| compound | space group | expt. | functional | remark | calculated band-gap energy [eV] |
|---|---|---|---|---|---|
| Mg3CdS4 | P-43m, #215 | - | G0W0 with spin-orbit coupling | - | 4.53 |
| Mg2GaSbN4 | Pmn21, #31 | - | HSE06 | - | 2.64 |
| LaYO2(O2) | Cm, #8 | - | r²SCAN0 | - | 6.50 |
| Ba5Sb4 | Cmce, #64 | - | r²SCAN+rVV10 | - | 0.45 |
| Ti3CN2 | C2/m, #12 | - | r2SCAN | - | 0.00 |
| Bi3SbTe2 | C2/c, #15 | - | rev-vdW-DF2 | - | 0.00 |
| YSbO4 | P21/c, #14 | - | DD-r²SCANH with spin-orbit coupling | - | 4.92 |
| Ca2MgWO6 | P21/c | - | HSE06 | - | 4.89 |
| LaZnTl | P63/mmc | - | r2SCAN | - | 0.00 |
| Bi3SbSe6 | P21/m | - | HSE06 | - | 1.15 |
| tetradymite-type Bi2Te2Se | - | band gap = 0.3 eV (kawazulite, rhombohedral tetradymite-type, single crystal, 295 K, infrared reflectance with Kramers-Kronig analysis) | HSE06 | - | 0.56 |
| RbLiCdTe2 | I-4m2, #119 | - | DD-r²SCANH with spin-orbit coupling | - | 2.68 |
| CaPr2Cu4P4 | P-3m1, #164 | - | r2SCAN | 4f levels left out | 0.00 |
| BaSn3O4 | R3m, #160 | - | r2SCAN | - | 1.47 |
| cubic RbNiF3 | - | - | r²SCAN+U | - | 5.01 |
| TlGaCl4 | Pnma, #62 | - | HSE06 | - | 5.48 |